Calculated properties

1. trigonal LiCaAlF<sub>6</sub> (P312), (11-20) surface plane, 7.5-Å-thick slab: DFT-PBEsol theoretical VBM–CBM gap 6.26 eV [measured: bulk LiCaAlF6 (P-31c): band gap 12.65 eV (single crystal, synchrotron VUV reflection and luminescence excitation spectra)]
2. SnSi2Ge3 (Imm2), (010) surface, 12.3 Å film, hydrogen-capped: DFT-PBE centre-to-centre vertical distance between the film's highest and lowest atoms other than hydrogen 10.41 angstrom, d<sub>min</sub> (non-H atoms only) 2.414 angstrom
3. rhombohedral Bi (R-3m), (0001) surface plane, 15.5-Å-thick slab: DFT-PBEsol mean density of states in a window of roughly ±0.2 eV centred on E<sub>F</sub> 0.142 states/eV per atom
4. Mn6TeSe5 (R32), neutral Se vacancy (site 2 of 2), 24-atom cell, from the pure elements: PET-OMat-S (machine-learned potential) formation enthalpy 2.57 eV
5. orthorhombic TiNbSi<sub>2</sub> (Immm), (010) surface plane, 6.7-Å-thick slab: DFT-PBEsol ⟨d<sub>NN</sub>⟩ 2.569 angstrom, separation of the film's two opposite outermost atomic planes 4.340 angstrom, shortest interatomic distance 2.534 angstrom
6. Co, (001) film, about 9 Å thick, with Cu for the outermost Co: DFT-PBEsol ⟨d<sub>NN</sub>⟩ 2.444 angstrom, thickness t measured between outermost atomic centres 6.960 angstrom, substituent–host nearest-neighbor distance in the film 2.483 angstrom
7. cubic SrF<sub>2</sub>: DFT-r2SCAN a 5.797 angstrom, density 4.283 g/cc, ⟨d<sub>NN</sub>⟩ 2.510 angstrom, shortest interatomic distance 2.510 angstrom [measured: a = 5.8 Å, density 4.24 g/cm³ (fluorite)]
8. HfZrS3Te (Cm), sheet, 1 layer: DFT-PBE (remark: doubtful) mean density of states in a window of roughly ±0.2 eV centred on E<sub>F</sub> 0.116 states/eV per atom
9. orthorhombic Hf<sub>3</sub>WSi<sub>8</sub> (Amm2), Ta substitutional on Hf (Ta<sub>Hf</sub>) (site 2 of 2), 1 in every 12 substituted: PET-OMat-S (machine-learned potential) (remark: doubtful: the cells may differ in a second way, such as a distortion that only some of them made, so their differences needn't come from the stated change) substitution energy 0.67 eV
10. monoclinic Hf<sub>2</sub>Sn<sub>2</sub>S<sub>7</sub>Te (Cm), neutral S vacancy defect (Vac<sub>S</sub>) (site 3 of 5), 24-site supercell, all Δμ = 0 relative to the elemental phases: DFT-PBEsol formation enthalpy 1.71 eV
11. rhombohedral ordered In<sub>0.5</sub>Al<sub>0.5</sub>Bi (R-3m), (11-20) surface plane, 4.3-Å-thick slab: DFT-PBE VBM depth below vacuum 4.31 eV
12. beta-GaN: PBEsol+D3(BJ)-ATM theoretical VBM–CBM gap 1.79 eV [measured: band gap 3.27 eV (zinc-blende, approximate value)]
13. α-cristobalite SiO<sub>2</sub> (P4<sub>1</sub>2<sub>1</sub>2): BKS (force field) atomic volume 13.2 Å^3/atom [measured: volume 14.27 Å³/atom (296 K, diffraction)]
14. rhombohedral ScVC<sub>2</sub> (R-3m), (10-10) surface plane, 5.3-Å-thick slab: DFT-PBE mean density of states in a window of roughly ±0.2 eV centred on E<sub>F</sub> 0.633 states/eV per atom
15. cubic Si<sub>4</sub>Ge<sub>3</sub>C (P-43m), neutral Ge-on-C antisite defect (Ge<sub>C</sub>), 64-site supercell, all Δμ = 0 relative to the elemental phases: DFT-PBE (remark: doubtful: it includes the strain energy of another functional's geometry) formation enthalpy -1.05 eV
16. rock-salt NaBr: DFT-PBEsol a 5.931 angstrom [measured: a = 5.96 Å (cubic, single crystal)]